Computed values

Calculations on Pd substituting for Au in Au2Cu13 (P-1) (1 in 4) with r2SCAN yield an electronic density of states near the Fermi level (within about 0.4 eV) of 0.288 states/eV per atom.

Calculations on a freestanding sheet of ordered AuBr0.5I0.5 (#101) (2-layer) with TASK yield a m_h* (harmonic average over directions) of 0.469 mₑ.

With MACE-MPA-0 (machine-learned potential), we obtain for a neutral native O interstitial (O_i) in CaH2ZnSiO5 (#9) (pure-element reservoirs, 40-atom supercell) an E_form of 1.25 eV.

With TM, we obtain for Ta3Ru (#225) an electronic density of states near the Fermi level (within about 0.4 eV) of 0.654 states/eV per atom.

With PBEsol, we obtain for MnPb2 (I4/mcm) (remark: not the ground state) a calculated density of 11.60 g/cm³, a nearest-neighbor distance averaged over all atoms of 2.890 Å, a lattice constant a of 6.935 Å, a unit-cell edge length c of 5.586 Å and an average distance d_avg from Pb to the 15 nearest atoms of 3.374 Å.

With r2SCAN+SOC, we obtain for a Hf2Zr2C3(001) slab (#2) (16.8 Å thick layer) an electronic density of states near the Fermi level (within about 0.2 eV) of 0.503 states/eV per atom.

Calculations on ordered ZnTe0.375Se0.625 (#8) with LDA yield a m_h* (harmonic average over directions) of 0.325 mₑ.

Calculations on a neutral H interstitial in MnAuO3 (P21/m) (30-atom cell) with vdW-DF-cx (remark: not the ground state; doubtful: the moment doesn't fit the electron count, so bands are partly filled on this k-mesh) yield a computed energy separation between the highest filled and lowest empty states of 0.000 eV.

Calculations on Ta2Pd4Ag2Hg (#8) with r2SCAN yield a computed band gap of 0.00 eV.

Calculations on a neutral Fr vacancy in Fr2PdBr6 (Fm-3m) (36-atom cell, from the pure elements) with PBEsol yield an E_form of 4.85 eV.

Calculations on Cd substituting for Ag (site 2 of 2) in LiAg2SbSe4 (I-4) (1 in 8) with PBEsol0 yield a net spin magnetization integrated over the cell of 1 μ_B and a largest single-site spin moment (m_max) of 0.049 μ_B.

Calculations on a ullmannite-type IrBiTe(001) slab (9.8 Å thick layer) with HSE06 yield a computed band gap of 0.38 eV.

Calculations on the (100) surface of Sr2In3 (Fdd2) (8.5 Å film) with HSE06 yield a vacuum work function of 2.87 eV.

With PET-OMAD-S (machine-learned potential), we obtain for Sb substituting for Si (site 3 of 3) in Ti3Ta3Si4 (C2) (1 in 12) a substitutional energy of 2.01 eV.

Calculations on CuGaGe (#216) with LDA yield an electronic density of states near the Fermi level (within about 0.2 eV) of 0.335 states/eV per atom and a mean magnitude of the group velocity on the Fermi surface of 11.17 10⁵ m/s.

Calculations on Au5Ag4Zn (#123) with PBEsol yield an electronic density of states near the Fermi level (within about 0.2 eV) of 0.254 states/eV per atom, a VRH shear modulus G of 30.96 GPa, an E_VRH of 86.75 GPa, a C11 of 198.6 GPa, a C12 of 108.6 GPa and a C13 of 133.1 GPa.

Calculations on molybdenum disilicide (#62) with r2SCAN+SOC yield an electronic density of states near the Fermi level (within about 0.4 eV) of 0.098 states/eV per atom.

Calculations on C substituting for O (C_O) (next to 2 Ga and 1 Ta) in wolframite-type gallium tantalate (#13) (x_C = 12.5%) with HSE06 yield a computed maximum gap around the Fermi energy of 2.913 eV and a computed energy separation between the highest filled and lowest empty states of 2.913 eV. In the lab, undoped GaTaO4 (P2/c) shows a band gap of 4.61 eV (powder, diffuse reflectance).

With r2SCAN, we obtain for ordered Cu2HgSiTe3.5S0.5 (#1) a m_h* (harmonic average over directions) of 0.228 mₑ and a mixing enthalpy with respect to Pmn21 Cu2HgSiS4 and Pmn21 Cu2HgSiTe4 of 14.01 meV per atom.

Calculations on an Y6Bi5Te(010) slab (#12) (19.8 Å thick layer) with HSE06 yield a vacuum work function of 3.63 eV.

Calculations on the (001) surface of LaPd4Sn6 (I-42m) (10.0 Å film) with r2SCAN yield an electronic density of states near the Fermi level (within about 0.2 eV) of 0.379 states/eV per atom.

Calculations on Sn substituting for In (Sn_In) (site 1 of 6) in In6AlP6As (#160) (substituted fraction x = 1/18) with r2SCAN yield a computed maximum gap around the Fermi energy of 0.614 eV and a computed energy separation between the highest filled and lowest empty states of 0.000 eV.

With MACE-MPA-0 (machine-learned potential), we obtain for NbTa6W2 (#71) a VRH shear modulus G of 58.56 GPa, an E_VRH of 162.0 GPa, a frequency of the highest optical mode at Γ in the computed cell of 189.3 cm^-1, a mixing enthalpy with respect to I4/mmm NbW8 and I4/mmm NbTa8 of -46.49 meV per atom, a polycrystalline Poisson's ratio ν (Hill average) of 0.384 and a longitudinal sound speed in the polycrystalline material of 4.389 km/s.

Calculations on a freestanding sheet of CaPS3 (#12) (2-layer) with PET-MAD-S 1.6+D3(BJ) (machine-learned potential) yield an energy of cleavage of 0.24 J m⁻².